Relaxed structures from a DFT study of interstitial Au in Ta3N5 (Cmcm)

They can include metastable forms and reference structures, such as a clean host or a free molecule. Learned potentials proposed many of the starting structures, and made any amorphous part.

A periodic cell (AuN50Ta30, charge +2, net moment 1 μB), relaxed in HSE06 with forces of up to 0.20 eV/Å left:
81
Lattice="0 -10.2616 0 0 0 10.2984 -9.6807 -5.1308 0" pbc="T T T"
Ta -7.824 -11.724 0.565
Ta -3.793 -11.724 0.561
Ta -9.662 -6.518 0.606
Ta -5.811 -6.512 0.604
Ta -1.958 -6.523 0.604
N -0.035 -7.15 0.737
N -1.907 -2.022 0.738
N -5.808 -12.18 0.768
N -7.742 -7.151 0.761
N -3.887 -7.148 0.759
N -9.675 -14.933 1.204
N -7.898 -9.819 1.243
N -3.732 -9.819 1.242
N -1.953 -4.675 1.199
N -5.811 -4.635 1.166
Au -5.815 -9.976 1.485
N -7.755 -12.726 2.544
N -3.875 -2.464 2.546
Ta -0.005 -8.282 2.575
Ta -7.822 -8.21 2.627
Ta -3.818 -8.211 2.621
N -5.817 -7.608 2.564
N -1.92 -7.559 2.573
Ta -5.822 -3.153 2.591
Ta -1.958 -3.152 2.572
N -0.032 -2.423 2.575
N -7.736 -9.78 3.922
N -3.877 -9.781 3.921
N -0.011 -9.791 3.928
N -5.81 -4.673 3.912
N -1.926 -4.66 3.925
N -9.675 -12.252 4.374
N -5.814 -12.259 4.366
N -7.761 -7.104 4.381
N -3.866 -7.103 4.378
N -1.953 -1.994 4.376
Ta -7.752 -11.641 4.52
Ta -3.871 -11.643 4.518
Ta -5.81 -6.515 4.548
Ta -1.912 -6.499 4.541
Ta -0.03 -1.372 4.539
Ta -5.809 -3.759 5.748
Ta -9.677 -14.027 5.76
Ta -7.754 -8.902 5.763
Ta -3.863 -8.902 5.758
Ta -1.938 -3.767 5.759
N -7.738 -13.418 5.9
N -5.805 -8.291 5.901
N -1.93 -8.291 5.905
N -3.875 -3.158 5.899
N -0.002 -3.16 5.902
N -7.758 -10.754 6.348
N -3.865 -10.753 6.347
N -5.81 -5.622 6.353
N -1.927 -5.62 6.365
N -0.015 -0.487 6.364
N -9.67 -12.969 7.718
N -5.804 -12.974 7.709
Ta -7.732 -12.276 7.697
Ta -3.861 -12.277 7.693
N -7.745 -7.854 7.713
N -3.864 -7.852 7.715
Ta -5.796 -7.164 7.688
Ta -1.908 -7.154 7.704
N -1.937 -2.707 7.712
Ta -0.005 -2.022 7.703
N -7.738 -10.756 9.067
N -3.873 -10.756 9.066
N -9.671 -5.639 9.069
N -5.811 -5.623 9.052
N -1.94 -5.638 9.071
N -7.746 -13.423 9.533
N -9.674 -8.314 9.512
N -5.808 -8.267 9.501
N -1.941 -8.316 9.511
N -3.869 -3.161 9.53
Ta -7.768 -8.89 9.613
Ta -3.855 -8.89 9.611
Ta -5.814 -3.801 9.613
Ta -0.017 -8.924 9.659
Ta -1.927 -3.79 9.659

A periodic cell (AuN50Ta30, charge +1), relaxed in HSE06 with forces of up to 0.10 eV/Å left:
81
Lattice="0 -10.2616 0 0 0 10.2984 -9.6807 -5.1308 0" pbc="T T T"
Ta -7.791 -11.736 0.573
Ta -3.826 -11.733 0.57
Ta -9.666 -6.529 0.605
Ta -5.811 -6.51 0.607
Ta -1.954 -6.528 0.605
N -5.81 -12.329 0.717
N -3.888 -7.163 0.748
N -0.029 -7.151 0.739
N -1.915 -2.026 0.738
N -7.74 -7.162 0.751
N -7.905 -9.823 1.244
N -3.726 -9.825 1.243
N 0 -9.81 1.205
N -5.813 -4.676 1.206
N -1.953 -4.679 1.205
Au -5.816 -9.948 1.451
N -7.756 -12.727 2.542
N -3.874 -2.464 2.546
Ta -0.011 -8.276 2.567
Ta -7.789 -8.203 2.62
Ta -3.855 -8.202 2.615
N -1.936 -7.562 2.568
N -5.816 -7.448 2.612
Ta -5.822 -3.153 2.562
Ta -1.953 -3.147 2.571
N -0.016 -2.429 2.574
N -7.727 -9.77 3.925
N -3.891 -9.771 3.924
N -0.011 -9.79 3.925
N -5.809 -4.654 3.923
N -1.927 -4.659 3.924
N -9.674 -12.249 4.364
N -5.814 -12.237 4.354
N -7.767 -7.105 4.396
N -3.859 -7.104 4.392
N -1.953 -1.989 4.369
Ta -7.742 -11.632 4.521
Ta -3.88 -11.633 4.519
Ta -5.81 -6.508 4.522
Ta -1.915 -6.504 4.538
Ta -0.027 -1.373 4.537
Ta -9.676 -14.026 5.756
Ta -7.749 -8.893 5.767
Ta -3.868 -8.893 5.763
Ta -5.809 -3.764 5.75
Ta -1.939 -3.762 5.758
N -7.739 -13.413 5.896
N -5.805 -8.28 5.9
N -1.927 -8.292 5.902
N -3.874 -3.153 5.897
N -0.004 -3.161 5.902
N -3.863 -10.75 6.349
N -7.756 -10.753 6.351
N -5.811 -5.601 6.368
N -1.927 -5.617 6.361
N -0.013 -0.485 6.363
N -9.673 -12.97 7.714
N -5.804 -12.973 7.72
Ta -7.731 -12.283 7.702
Ta -3.86 -12.283 7.697
N -7.748 -7.844 7.708
N -3.861 -7.846 7.713
Ta -9.679 -7.155 7.706
Ta -1.912 -7.156 7.705
Ta -5.796 -7.146 7.696
N -1.935 -2.71 7.711
N -7.719 -10.767 9.072
N -3.892 -10.768 9.071
N -9.678 -5.641 9.071
N -5.808 -5.629 9.067
N -1.929 -5.644 9.07
N -7.759 -13.439 9.521
N -9.67 -8.318 9.508
N -5.809 -8.284 9.466
N -1.945 -8.319 9.508
N -3.855 -3.178 9.515
Ta -7.752 -8.901 9.634
Ta -3.873 -8.9 9.627
Ta -5.812 -3.781 9.648
Ta -0.021 -8.924 9.662
Ta -1.923 -3.796 9.661

A periodic cell (AuN50Ta30, charge +3), relaxed in DD-RSH-CAM with forces of up to 0.15 eV/Å left:
81
Lattice="0 -10.2616 0 0 0 10.2984 -9.6807 -5.1308 0" pbc="T T T"
Ta -7.767 -11.642 0.601
Ta -3.87 -11.642 0.6
Ta -5.819 -6.57 0.598
Ta -1.943 -6.533 0.61
Ta -0.016 -1.402 0.61
N -7.758 -7.141 0.749
N -3.886 -7.141 0.749
N -1.954 -2.01 0.747
N -5.823 -12.26 0.753
N -0.01 -7.142 0.751
N -7.745 -9.803 1.196
N -3.902 -9.803 1.196
N -0.032 -9.81 1.212
N -5.829 -4.673 1.207
N -1.936 -4.68 1.211
Ta -7.777 -8.293 2.537
Ta -3.894 -8.294 2.537
Ta -0.042 -8.284 2.545
N -5.827 -7.578 2.541
Ta -1.942 -3.156 2.545
Ta -5.833 -3.109 2.548
N -7.766 -12.699 2.569
N -1.963 -7.598 2.568
N -0.011 -2.468 2.564
N -3.884 -2.438 2.567
N -9.66 -14.928 3.916
N -7.79 -9.817 3.913
N -3.851 -9.816 3.912
N -5.809 -4.653 3.883
N -1.971 -4.666 3.917
N -5.825 -12.297 4.361
Ta -7.794 -11.683 4.433
Ta -3.845 -11.682 4.433
N -7.74 -7.154 4.387
N -3.909 -7.155 4.39
N -0.017 -7.119 4.362
Ta -5.819 -6.469 4.403
N -1.949 -1.989 4.362
Ta -1.943 -6.512 4.505
Ta -0.014 -1.379 4.507
Ta -9.673 -14.048 5.747
Ta -7.851 -8.844 5.702
Ta -3.792 -8.845 5.704
Ta -5.817 -3.777 5.735
Ta -1.964 -3.789 5.749
N -7.746 -13.427 5.926
N -1.912 -8.28 5.884
N -3.884 -3.159 5.928
N -0.043 -3.145 5.888
N -5.822 -8.587 5.995
N -5.827 -5.695 6.265
N -1.955 -5.632 6.344
N -0.015 -0.499 6.342
N -7.891 -10.734 6.395
N -3.75 -10.734 6.393
Au -5.819 -10.613 6.679
N -5.815 -12.641 7.581
N -0.051 -7.876 7.72
N -7.75 -7.816 7.694
N -3.878 -7.818 7.689
Ta -9.661 -7.135 7.722
Ta -1.953 -7.136 7.72
N -1.896 -2.749 7.727
Ta -7.857 -12.326 7.771
Ta -5.806 -7.109 7.753
Ta -3.763 -2.071 7.774
N -7.804 -10.762 9.075
N -3.832 -10.765 9.072
N -5.809 -5.606 9.056
N -1.935 -5.637 9.076
N -0.012 -0.503 9.075
N -7.739 -13.46 9.488
N -5.815 -8.276 9.517
N -1.95 -8.303 9.528
N -3.894 -3.199 9.491
N -0.002 -3.17 9.53
Ta -7.773 -8.896 9.658
Ta -3.867 -8.902 9.658
Ta -0.035 -8.926 9.682
Ta -1.922 -3.795 9.678
Ta -5.82 -3.79 9.775

A periodic cell (AuN50Ta30, charge +2, net moment 1 μB), relaxed in DD-RSH-CAM with forces of up to 0.17 eV/Å left:
81
Lattice="0 -10.2616 0 0 0 10.2984 -9.6807 -5.1308 0" pbc="T T T"
Ta -7.825 -11.723 0.566
Ta -3.791 -11.723 0.562
Ta -9.662 -6.518 0.607
Ta -5.811 -6.513 0.605
Ta -1.957 -6.523 0.605
N -0.036 -7.151 0.739
N -1.907 -2.023 0.739
N -5.808 -12.186 0.768
N -7.742 -7.152 0.762
N -3.887 -7.149 0.76
N -9.675 -14.934 1.203
N -7.907 -9.82 1.242
N -3.723 -9.819 1.241
N -1.953 -4.675 1.199
N -5.811 -4.636 1.165
Au -5.815 -9.975 1.492
N -7.755 -12.728 2.543
N -3.875 -2.465 2.545
Ta -0.005 -8.285 2.575
Ta -7.824 -8.212 2.627
Ta -3.817 -8.213 2.621
N -5.817 -7.609 2.565
N -1.919 -7.561 2.573
Ta -5.822 -3.156 2.591
Ta -1.959 -3.154 2.572
N -0.033 -2.425 2.575
N -7.737 -9.781 3.922
N -3.875 -9.782 3.921
N -0.011 -9.792 3.929
N -5.81 -4.674 3.913
N -1.926 -4.66 3.925
N -9.675 -12.253 4.373
N -5.814 -12.26 4.364
N -7.761 -7.105 4.38
N -3.866 -7.104 4.376
N -1.953 -1.995 4.374
Ta -7.752 -11.641 4.519
Ta -3.871 -11.643 4.517
Ta -5.81 -6.515 4.548
Ta -1.912 -6.499 4.54
Ta -0.03 -1.372 4.538
Ta -5.809 -3.759 5.749
Ta -9.677 -14.026 5.761
Ta -7.754 -8.901 5.764
Ta -3.862 -8.902 5.759
Ta -1.938 -3.766 5.76
N -7.737 -13.417 5.901
N -5.805 -8.29 5.902
N -1.93 -8.29 5.907
N -3.875 -3.157 5.901
N -0.002 -3.159 5.904
N -7.759 -10.753 6.347
N -3.866 -10.752 6.346
N -5.81 -5.622 6.353
N -1.927 -5.619 6.364
N -0.015 -0.486 6.363
N -9.67 -12.967 7.718
N -5.804 -12.972 7.709
Ta -7.731 -12.274 7.697
Ta -3.86 -12.274 7.693
N -7.745 -7.854 7.714
N -3.864 -7.851 7.716
Ta -5.796 -7.164 7.689
Ta -1.907 -7.151 7.704
N -1.937 -2.705 7.712
Ta -0.005 -2.019 7.703
N -7.738 -10.756 9.067
N -3.872 -10.755 9.066
N -9.672 -5.638 9.069
N -5.811 -5.625 9.052
N -1.94 -5.636 9.072
N -7.745 -13.422 9.532
N -9.675 -8.313 9.51
N -5.808 -8.268 9.501
N -1.94 -8.314 9.51
N -3.87 -3.159 9.53
Ta -7.77 -8.89 9.614
Ta -3.854 -8.89 9.611
Ta -5.814 -3.804 9.61
Ta -0.017 -8.923 9.657
Ta -1.928 -3.789 9.657

A periodic cell (AuN50Ta30, charge +1), relaxed in DD-RSH-CAM with forces of up to 0.10 eV/Å left:
81
Lattice="0 -10.2616 0 0 0 10.2984 -9.6807 -5.1308 0" pbc="T T T"
Ta -7.792 -11.735 0.574
Ta -3.824 -11.731 0.571
Ta -9.666 -6.528 0.606
Ta -5.811 -6.511 0.608
Ta -1.953 -6.528 0.606
N -5.81 -12.329 0.719
N -3.888 -7.164 0.749
N -0.029 -7.152 0.74
N -1.915 -2.027 0.739
N -7.741 -7.162 0.752
N -7.916 -9.824 1.242
N -3.715 -9.825 1.242
N 0 -9.811 1.204
N -5.813 -4.679 1.206
N -1.953 -4.68 1.204
Au -5.816 -9.948 1.46
N -7.755 -12.728 2.541
N -3.875 -2.465 2.546
Ta -0.01 -8.278 2.567
Ta -7.794 -8.206 2.619
Ta -3.85 -8.205 2.615
N -1.933 -7.563 2.568
N -5.816 -7.456 2.61
Ta -5.822 -3.156 2.561
Ta -1.954 -3.149 2.571
N -0.018 -2.429 2.574
N -7.729 -9.771 3.925
N -3.889 -9.771 3.925
N -0.01 -9.79 3.925
N -5.808 -4.656 3.923
N -1.927 -4.66 3.925
N -9.674 -12.25 4.363
N -5.814 -12.239 4.352
N -7.768 -7.106 4.394
N -3.859 -7.106 4.389
N -1.953 -1.99 4.368
Ta -7.742 -11.632 4.52
Ta -3.88 -11.633 4.518
Ta -5.81 -6.51 4.519
Ta -1.914 -6.504 4.537
Ta -0.027 -1.373 4.536
Ta -9.676 -14.025 5.757
Ta -7.749 -8.893 5.768
Ta -3.868 -8.893 5.764
Ta -5.809 -3.765 5.751
Ta -1.94 -3.762 5.759
N -7.739 -13.412 5.897
N -5.805 -8.279 5.901
N -1.927 -8.29 5.903
N -3.874 -3.152 5.898
N -0.004 -3.16 5.903
N -3.863 -10.749 6.349
N -7.756 -10.752 6.35
N -5.811 -5.602 6.367
N -1.927 -5.615 6.36
N -0.014 -0.484 6.362
N -9.673 -12.968 7.714
N -5.804 -12.972 7.72
Ta -7.73 -12.281 7.702
Ta -3.859 -12.281 7.697
N -7.748 -7.843 7.709
N -3.861 -7.845 7.714
Ta -9.678 -7.152 7.706
Ta -1.911 -7.153 7.705
Ta -5.796 -7.145 7.697
N -1.935 -2.708 7.711
N -7.72 -10.766 9.072
N -3.891 -10.767 9.071
N -9.678 -5.64 9.072
N -5.808 -5.628 9.068
N -1.929 -5.642 9.07
N -7.759 -13.436 9.52
N -9.671 -8.316 9.506
N -5.809 -8.286 9.467
N -1.944 -8.317 9.507
N -3.855 -3.176 9.515
Ta -7.755 -8.901 9.634
Ta -3.871 -8.9 9.627
Ta -5.812 -3.78 9.648
Ta -0.021 -8.923 9.66
Ta -1.924 -3.795 9.66

A periodic cell (AuN50Ta30, charge +2, net moment 1 μB), relaxed in HSE06 with forces of up to 0.20 eV/Å left:
81
Lattice="0 -10.2616 0 0 0 10.2984 -9.6807 -5.1308 0" pbc="T T T"
Ta -7.749 -11.619 0.611
Ta -3.859 -11.622 0.614
Ta -9.675 -6.501 0.614
Ta -5.803 -6.508 0.606
Ta -1.934 -6.496 0.612
N -5.808 -12.23 0.75
N -7.738 -7.106 0.752
N -3.874 -7.106 0.751
N -0.001 -7.1 0.753
N -1.932 -1.972 0.752
N -7.749 -9.768 1.201
N -3.864 -9.77 1.2
N -0.011 -9.775 1.21
N -5.808 -4.642 1.204
N -1.922 -4.643 1.215
Ta -7.754 -8.247 2.548
Ta -3.88 -8.249 2.549
Ta -0.023 -8.24 2.549
Ta -5.817 -3.096 2.537
N -7.748 -12.672 2.565
N -9.677 -7.555 2.569
N -5.809 -7.553 2.562
N -1.942 -7.556 2.567
Ta -1.929 -3.111 2.553
N -3.869 -2.409 2.563
N -9.671 -14.884 3.916
N -7.747 -9.771 3.921
N -3.87 -9.771 3.921
N -5.802 -4.633 3.896
N -1.945 -4.624 3.922
N -5.81 -12.259 4.349
N -7.746 -7.099 4.379
N -3.877 -7.1 4.381
N 0.001 -7.081 4.359
N -1.938 -1.949 4.36
Ta -7.764 -11.638 4.462
Ta -3.847 -11.638 4.464
Ta -5.807 -6.452 4.463
Ta -1.925 -6.471 4.511
Ta -0.005 -1.333 4.515
Ta -9.658 -14.012 5.748
Ta -7.823 -8.796 5.709
Ta -3.791 -8.798 5.712
Ta -5.807 -3.752 5.748
Ta -1.957 -3.744 5.753
N -7.731 -13.377 5.91
N -5.806 -8.338 5.923
N -1.897 -8.242 5.888
N -3.877 -3.113 5.913
N -0.031 -3.105 5.89
N -5.81 -5.624 6.315
N -1.944 -5.59 6.349
N -7.891 -10.702 6.388
N -3.719 -10.703 6.389
N -9.67 -5.591 6.354
Au -5.804 -10.55 6.635
N -5.805 -12.916 7.711
N -7.744 -7.794 7.698
N -3.867 -7.794 7.694
N -0.021 -7.834 7.716
Ta -9.661 -7.109 7.727
Ta -5.798 -7.096 7.74
Ta -1.936 -7.109 7.722
N -1.907 -2.705 7.725
Ta -7.803 -12.311 7.769
Ta -3.798 -2.052 7.775
N -7.742 -10.742 9.07
N -3.873 -10.743 9.071
N -5.805 -5.587 9.069
N -1.925 -5.604 9.076
N -0.008 -0.469 9.08
N -7.751 -13.419 9.527
N -9.669 -8.27 9.528
N -5.806 -8.26 9.51
N -1.945 -8.27 9.524
N -3.861 -3.159 9.531
Ta -7.751 -8.879 9.668
Ta -3.869 -8.881 9.668
Ta -0.026 -8.886 9.686
Ta -1.911 -3.761 9.687
Ta -5.809 -3.747 9.704

A periodic cell (AuN50Ta30, charge +2, net moment 1 μB), relaxed in DD-RSH-CAM with forces of up to 0.20 eV/Å left:
81
Lattice="0 -10.2616 0 0 0 10.2984 -9.6807 -5.1308 0" pbc="T T T"
Ta -7.749 -11.619 0.612
Ta -3.859 -11.622 0.615
Ta -9.674 -6.502 0.615
Ta -5.803 -6.509 0.607
Ta -1.934 -6.496 0.613
N -5.808 -12.231 0.751
N -7.738 -7.107 0.753
N -3.874 -7.107 0.752
N -0.001 -7.101 0.754
N -1.932 -1.974 0.753
N -7.749 -9.769 1.2
N -3.864 -9.77 1.199
N -0.011 -9.776 1.209
N -5.808 -4.642 1.203
N -1.922 -4.644 1.215
Ta -3.881 -8.252 2.55
Ta -7.755 -8.25 2.548
Ta -0.023 -8.242 2.549
Ta -5.817 -3.097 2.538
N -7.748 -12.673 2.565
N -9.677 -7.557 2.568
N -5.809 -7.555 2.562
N -1.943 -7.558 2.566
Ta -1.93 -3.113 2.554
N -3.869 -2.41 2.564
N -9.67 -14.885 3.916
N -7.746 -9.772 3.921
N -3.871 -9.772 3.921
N -5.802 -4.633 3.896
N -1.944 -4.625 3.922
N -5.81 -12.259 4.349
N -7.746 -7.1 4.378
N -3.877 -7.101 4.379
N 0 -7.082 4.357
N -1.937 -1.951 4.359
Ta -7.764 -11.638 4.463
Ta -3.846 -11.638 4.465
Ta -5.807 -6.452 4.461
Ta -1.925 -6.471 4.509
Ta -0.005 -1.333 4.513
Ta -9.659 -14.012 5.748
Ta -7.822 -8.797 5.71
Ta -3.791 -8.799 5.712
Ta -5.807 -3.751 5.75
Ta -1.956 -3.744 5.754
N -7.731 -13.377 5.912
N -5.806 -8.333 5.923
N -1.897 -8.241 5.889
N -3.876 -3.112 5.915
N -0.031 -3.104 5.891
N -5.81 -5.622 6.313
N -1.944 -5.589 6.349
N -7.901 -10.701 6.386
N -3.71 -10.702 6.387
N -9.67 -5.591 6.354
Au -5.804 -10.552 6.644
N -5.805 -12.914 7.711
N -7.744 -7.792 7.698
N -3.867 -7.793 7.694
N -0.023 -7.832 7.716
Ta -9.659 -7.106 7.727
Ta -5.798 -7.094 7.738
Ta -1.937 -7.107 7.721
N -1.905 -2.704 7.726
Ta -7.806 -12.309 7.769
Ta -3.795 -2.05 7.775
N -7.743 -10.741 9.071
N -3.873 -10.742 9.071
N -5.805 -5.586 9.069
N -1.925 -5.604 9.076
N -0.008 -0.468 9.08
N -7.751 -13.418 9.525
N -9.669 -8.269 9.527
N -5.807 -8.259 9.508
N -1.945 -8.269 9.523
N -3.861 -3.158 9.529
Ta -7.751 -8.879 9.666
Ta -3.869 -8.88 9.667
Ta -0.026 -8.886 9.685
Ta -1.911 -3.761 9.686
Ta -5.809 -3.747 9.702
